DFT results

As₂BaCoRu (I4̄m2, #119); DFT (r2SCAN); mean atomic volume 20.5 Å³/atom
Zr2AgIn5 (Pbam); DFT (r2SCAN); mean atomic volume 21.4 Å³/atom
Ra(OH)Cl·2H₂O (P4/nmm, #129); r2SCAN+rVV10; mean atomic volume 12.0 Å³/atom
F₁₁Fe₁₀O₉ (Pm, #6); r2SCAN+U; mean atomic volume 11.1 Å³/atom
CsRbKBi (F-43m); r2SCAN+rVV10; mean atomic volume 42.9 Å³/atom
Ca2MnSnCl8 (P2/m); r2SCAN+U+rVV10; mean atomic volume 26.6 Å³/atom
Li3CeBi2 (P-3m1); DFT (r2SCAN); mean atomic volume 24.2 Å³/atom; vs lab value: volume 23.63 Å³/atom (200 K, diffraction)
Zr12Co6Sb (Im-3); DFT (r2SCAN); mean atomic volume 19.3 Å³/atom